First-principles data

Calculations on Ge7Si5 [P3m1] ((10-10) in-plane biaxial strain of -1.5%) with PET-OMAD-S (machine-learned potential) yield a strain energy of 4.854 meV/atom and a ⟨σ_∥⟩ (tension positive) of -2.450 GPa. Calculations on HfTaTi2O8 [Pmmm] with GGA-PBEsol yield an electronic DOS in a window of about ±0.4 eV centered on the Fermi energy of 0.433 states/eV per atom, a spin polarization near the Fermi level of 24.91 % and a largest on-site spin moment of 0.340 Bohr magnetons. With WC, we obtain for MgN2Sn [P3m1] ((0001) in-plane biaxial strain of -2%) a lowest zone-center optical phonon frequency (negative if imaginary) of 112.3 cm-1. Experiment gives unstrained NW (P-6m2) a bulk modulus of 342 GPa (powder, hydrostatic volume compression). With GGA-PBE, we obtain for NW [P-6m2] (lattice parameters set to TaN values) a compression modulus of 297 GPa.